At the r²SCAN level, the (111) tetragonal Pt₂Ge surface (space group I4/mmm, #139) shows a surface energy of 1.4 J/m².
According to r²SCAN, Mn4AlN5 (space group R-3m) has a calculated band gap of 0.0 eV.
According to r²SCAN, L12 Fe3Pt (space group Pm-3m) has a net magnetic moment of 2.4 μB per atom. When it is measured, the saturation moment per atom is 2.2 μB (Cu3Au (L1_2) type, ordered, extrapolated to 0 K, magnetization).
At the HSE06 level, tetragonal PbMg₂O₄ (space group P4₁22, #91) shows a calculated band gap of 3.0 eV.
At the HSE06 level, orthorhombic Bi₂TeS₂ (space group Pnma, #62) shows a calculated band gap of 0.9 eV.
According to HSE06, orthorhombic BeSiAs₂ (space group Pna2₁, #33) has a calculated least direct gap of 1.75 eV, a calculated band gap with spin-orbit coupling of 1.42 eV, a density of 4.11 g/cm³ and an energy above competing phases of 12 meV/atom.
According to r²SCAN, trigonal HgZn₂ (space group P3̄m1, #164) has a formation energy of 0.1 eV per atom.
According to HSE06, tetragonal Ca₅Mg₄(AsO₄)₆ (space group I4₁22, #98) has a calculated band gap of 5.2 eV.
At the HSE06 level, orthorhombic VMnSn₂Sb₂ (space group F222, #22) shows a calculated band gap of 0.0 eV.
At the an estimate of Ce³⁺'s light (PBEsol ΔSCF and a learned potential's force constants) level, monoclinic KGdI₄ (space group P2/m, #10) shows an estimated Stokes shift of Ce³⁺ of 0.21 eV and an estimated width of each of Ce³⁺'s two emission bands at 300 K of 174 meV.
According to r²SCAN, monoclinic Sr₂Zr₃N₅ (space group P2₁/m, #11) has a formation energy of -1.6 eV per atom.
According to the study of a defect in HSE06 (with r2SCAN+rVV10's lattice and size correction), a Hᵢ center in rhombohedral RhSiSe₃ (space group R3̄, #148) has a defect's donor level by HSE06, below the conduction-band bottom of 0.71 eV, a defect's acceptor level by HSE06, above the valence-band top of 0.83 eV, a defect's deepest level by HSE06, from the nearer band edge of 0.71 eV and a formation energy of interstitial H⁺ at the valence-band top, from H2 gas, by HSE06 of 0.76 eV.
According to the study of a defect (r2SCAN, against HSE06's band edges), a Hᵢ center in tetragonal CuHgBe₅AlTe₈ (space group P4̄2m, #111) has a defect's formation energy in mid-gap, under the growth that favours it of 1.50 eV.
According to r²SCAN, rhombohedral CuMgAlO₃ (space group R3m, #160) has a formation energy of -2.4 eV per atom.
According to r²SCAN, monoclinic Fe (space group Cm, #8) has a largest atomic moment of 3.24 μB, a magnetisation of 2.54 T, a size of the spin polarisation at Fermi level of 62 % and a lead of parallel spins over the best other order of 11 meV per magnetic atom. In experiments on Fe (α, Im-3m), the saturation magnetisation is 2.15 T (298 K). In experiments on Fe (γ (fcc), Fm-3m), the ordered moment is 0.7 μB (for Fe, approximate, metastable γ-Fe at low temperature).
At the r²SCAN level, the (201) tetragonal NaBiS₂ surface (space group P4₁2₁2, #92) shows a surface energy of 0.3 J/m².
According to r²SCAN, monoclinic HgIr₂S₅ (space group C2/m, #12) has a volume of 21 Å³ per atom.
At the r²SCAN level, Rb3Sc3Po2Se4 (space group C2/m) shows a density of 5.06 g/cm³, an energy above competing phases of 30 meV/atom and a cohesive energy of 4.00 eV/atom.
At the r²SCAN level, tetragonal La₂Ru₃Ge₃ (space group P4/nmm, #129) shows a formation energy of -0.7 eV per atom.
At the r²SCAN level, rhombohedral Y₁₂ScMg₄₅ (space group R3m, #160) shows a bulk modulus of 43 GPa.
At the r²SCAN level, trigonal Ti₄Ga₂C₃ (space group P3̄m1, #164) shows a density of 5.37 g/cm³, an energy above competing phases of 48 meV/atom, a cohesive energy of 6.04 eV/atom and a states at Fermi level of 0.46 per eV per atom.
At the G0W0 from r2SCAN level, AlVO4 (space group Cmcm) shows a calculated least direct gap by G0W0 with spin-orbit coupling of 5.57 eV and a calculated excess of the least direct gap over the band gap by G0W0 with spin-orbit coupling of 0.00 eV.
At the r²SCAN level, cubic ZrMnNi₄ (space group F4̄3m, #216) shows a largest atomic moment of 3.98 μB, a magnetisation of 0.78 T, a size of the spin polarisation at Fermi level of 44 % and a lead of parallel spins over the best other order of 80 meV per magnetic atom.
According to HSE06, Ga9As8N (space group P1) has a calculated band gap of 0.7 eV.